{"formula": "WTeS", "sg": "C2/m", "case": "sheet, 2 layers", "xc": "DFT-PBE", "calculated energy band gap [eV]": 0.95}
{"formula": "NbW2", "sg": "Fmmm", "xc": "DFT-PBE", "calculated energy band gap [eV]": 0.00}
{"formula": "tribarium silicate", "sg": "No. 140", "xc": "HSE06@PBE", "calculated energy band gap [eV]": 5.08}
{"formula": "Ga2TeSe", "sg": "No. 156", "observed": "GaTe0.5Se0.5 (alloy, monoclinic, C2/m): band gap 1.8 eV (nanostructure, photoluminescence)", "xc": "DFT-r2SCAN", "calculated energy band gap [eV]": 0.69}
{"formula": "Hf2Se3S", "sg": "No. 8", "case": "two-dimensional structure, 2 layers", "observed": "bulk Hf2Se3S (alloy, P-3m1): band gap 1.35 eV (300 K, optical absorption edge)", "xc": "PBE0@PBE", "calculated energy band gap [eV]": 1.92}
{"formula": "ferroelectric lithium niobate", "observed": "optical gap 3.81 eV (optical absorption)", "xc": "PBE+SOC", "calculated energy band gap [eV]": 3.45}
{"formula": "rutile germanium dioxide (100) surface", "case": "11.2 Å film", "observed": "bulk GeO2 (rutile, P42/mnm): band gap 4.68 eV (10 K, optical absorption)", "xc": "HSE06@PBE", "calculated energy band gap [eV]": 3.44}
{"formula": "Pb2SnTiO6", "sg": "I4/m", "case": "(100) surface, 11.4 Å film", "xc": "DFT (LDA)", "calculated energy band gap [eV]": 1.94}
{"formula": "ZnMgSe2 (11-20) surface", "sg": "No. 160", "case": "6.1 Å film", "xc": "HSE06@PBE", "calculated energy band gap [eV]": 3.23}
{"formula": "Sn5Si3Ge2", "sg": "No. 160", "xc": "DFT-PBEsol", "calculated energy band gap [eV]": 0.00}
{"formula": "B2AlP2As (11-20) surface", "sg": "No. 156", "case": "5.2 Å film", "xc": "DFT-HSE06", "remark": "doubtful: the step to a band edge, which was taken from another method's bands, may not hold here", "calculated energy band gap [eV]": 0.00}
{"formula": "In2CS", "sg": "P3m1", "xc": "DFT-PBE", "calculated energy band gap [eV]": 0.00}
{"formula": "SiGeO4", "sg": "No. 65", "xc": "optB88-vdW", "calculated energy band gap [eV]": 2.83}
{"formula": "In3PAsSb", "sg": "Cm", "case": "(010) surface, 4.4 Å film", "xc": "DFT-HSE06", "calculated energy band gap [eV]": 2.20}
{"formula": "NbTaLuYO8", "sg": "No. 3", "xc": "DFT-PBE", "calculated energy band gap [eV]": 3.57}
{"formula": "AlCuPBr", "sg": "No. 160", "case": "two-dimensional structure, 4 layers", "xc": "rev-vdW-DF2", "calculated energy band gap [eV]": 0.00}
{"formula": "zirconium nitride", "case": "(10-10) slab, about 11 Å thick, with As for the outermost N", "xc": "DFT-PBEsol", "calculated energy band gap [eV]": 0.00}
{"formula": "CoTa2", "sg": "No. 140", "observed": "band gap 0 eV (C16, a metal, no gap)", "xc": "DFT-PBE", "calculated energy band gap [eV]": 0.00}
{"formula": "vanadium disilicide", "case": "(0001) slab, about 8 Å thick, with Nb for the outermost V", "xc": "DFT (LDA)", "calculated energy band gap [eV]": 0.00}
{"formula": "rocksalt sodium chloride (110) surface", "sg": "No. 225", "case": "11.9 Å film", "observed": "bulk NaCl (NaCl structure, Fm-3m): band gap 8.5 eV (approximate value)", "xc": "revPBE", "calculated energy band gap [eV]": 4.53}
{"formula": "SnSi5 (11-20) surface", "sg": "No. 156", "case": "4.0 Å film, hydrogen-capped", "xc": "HSE06@PBE", "calculated energy band gap [eV]": 2.74}
{"formula": "V3HfSi4Ge4", "sg": "No. 21", "xc": "DFT-PBE", "calculated energy band gap [eV]": 0.00}
{"formula": "K4I2BrCl", "sg": "No. 139", "xc": "PBE0", "calculated energy band gap [eV]": 5.43}
{"formula": "InCuNa2P2", "sg": "No. 115", "xc": "DFT-PBE", "calculated energy band gap [eV]": 0.00}
{"formula": "W3In", "sg": "No. 225", "xc": "DFT-PBEsol", "calculated energy band gap [eV]": 0.00}
{"formula": "Ge5SiP6", "case": "sheet", "xc": "PW91", "calculated energy band gap [eV]": 1.77}
{"formula": "silver aluminum telluride (110) surface", "sg": "No. 122", "case": "8.8 Å film", "observed": "bulk AgAlTe2 (chalcopyrite, I-42d): band gap 2.27 eV (300 K)", "xc": "DFT (LDA)", "calculated energy band gap [eV]": 1.34}
{"formula": "AlTi3N", "sg": "No. 221", "xc": "LAK", "calculated energy band gap [eV]": 0.00}
{"formula": "Cr2VO6 (001) surface", "sg": "No. 136", "case": "8.6 Å film", "xc": "rSCAN", "calculated energy band gap [eV]": 0.00}
{"formula": "tantalum pentoxide (010) surface", "sg": "No. 65", "case": "19.5 Å film", "observed": "bulk Ta2O5 (Amm2): band gap 4.0 eV (powder, diffuse reflectance)", "xc": "DFT-PBE", "calculated energy band gap [eV]": 0.90}
{"formula": "AgMg", "sg": "No. 166", "observed": "AgMg (Pm-3m): band gap 0 eV (metallic, no gap)", "xc": "BLYP", "calculated energy band gap [eV]": 0.00}
{"formula": "Mo5Se7Te3", "sg": "No. 8", "xc": "PBE+D3(BJ)", "calculated energy band gap [eV]": 0.66}